Simulation summary

Formula, Space group, Case, Method, Remark, Result, measured
zinc-blende ZnS, F-43m, -, G0W0 from r2SCAN (with r2SCAN's spin-orbit coupling added), -, calculated minimum direct band gap (G0W0+SOC) 3.72 eV; smallest vertical gap minus band gap by single-shot GW including spin-orbit effects 0.00 eV, -
Bi3SbS6, P21/m, -, HSE06, -, "calculated smallest direct band-gap energy Eg,dir 1.64 eV; calculated Eg (with SOC) 1.22 eV", -
Ba4Nb2O9, "P6_3/m, #176", -, r2SCAN, -, optical dielectric constant calculated with r2SCAN 3.76, -
Fe(SCN)2, "C2/m, #12", -, HSE06, -, calculated E_gap 2.92 eV, "band gap 3.2 eV (powder, diffuse reflectance)"
Mg(HSeO3)2, "P2_1/c, #14", -, r2SCAN+rVV10, -, E_f -1.36 eV atom⁻¹, -
Ca2ZnGe2O7, "P-42_1m, #113", -, r2SCAN, -, ρ 4.10 g/cc; formation energy ΔEcp relative to the most competing phases 29 meV/atom; atomisation energy per atom 5.13 eV atom⁻¹, -
Y8C3O2, "C2/m, #12", -, LDA, -, ρ 5.36 g/cc; formation energy ΔEcp relative to the most competing phases 27 meV/atom; DOS(EF) 0.66 per eV per atom, -
Pd5AuBi2, "Pmma, #51", -, r2SCAN, -, net magnetization 0.00 μB/atom, -
ZrGe2(131) surface, "Cmcm, #63", -, r2SCAN, -, vacuum work function 4.31 eV, -
YScSe2, "R-3m, #166", "neutral missing scandium atom, Sc-rich", r2SCAN+rVV10, -, formation energy E_f 0.32 eV, -
NaTaWO6, "Imma, #74", -, HSE06, -, "calculated smallest direct band-gap energy Eg,dir 4.44 eV", -
Ag2Au8In, C2/m, -, r2SCAN, -, ρ 15.37 g/cc; formation energy ΔEcp relative to the most competing phases 32 meV/atom; atomisation energy per atom 3.26 eV atom⁻¹; DOS(EF) 0.27 per eV per atom, -
Sc2Zr4N3, "P4_2/mnm, #136", "neutral missing nitrogen atom, N-rich", r2SCAN, -, formation energy E_f 4.37 eV, -
B, Pnnm, -, r2SCAN, -, net magnetization 0.00 μB/atom, -
BaGd2Te4, "Pnma, #62", -, r2SCAN, -, ρ 6.23 g/cc; formation energy ΔEcp relative to the most competing phases -32 meV/atom; atomisation energy per atom 4.56 eV atom⁻¹, -
VSbO4(120) surface, "Pnna, #52", -, r2SCAN, perhaps lowered by a distortion, surface energy per unit area 0.51 J/m2, -
HfTi7Nb8C16, P-1, -, r2SCAN, -, ρ 6.93 g/cc; formation energy ΔEcp relative to the most competing phases 12 meV/atom; atomisation energy per atom 7.48 eV atom⁻¹; DOS(EF) 0.30 per eV per atom, -
DyCuGa, C2/m, (20-1) surface, the study of adsorption in HSE06+D4 (starting from r2SCAN's structures), -, adsorption energy of sulfur from HSE06 with the D4 dispersion correction -2.66 eV, -
NaZnAs, "P4/nmm, #129", -, HSE06, -, net magnetization 0.00 μB/atom, -
CuMg2GaS4, "I-42m, #121", -, r2SCAN+rVV10, -, E_f -1.15 eV atom⁻¹, -
rhombohedral BiAlO3, "R3c, #161", -, HSE06, -, E_f -2.08 eV atom⁻¹, -
BiSiTe3, "R-3, #148", -, HSE06, -, calculated E_gap 1.24 eV, band gap 0.25 eV (infrared absorption edge)
Hf3Cu4Ge2, P-62m, (11-21) surface, r2SCAN, "on the Cu side of (11−21), O next to Hf, H to Cu and Hf", H2O dissociation barrier relative to the adsorbed molecule at the r2SCAN level 0.29 eV; r2SCAN dissociative adsorption energy of H2O (adjacent fragments) -2.89 eV; ETS for H2O dissociation in r2SCAN -0.906 eV, -
Sr2Pt3Ga5, "Ibam, #72", -, r2SCAN, -, compression modulus 95 GPa, -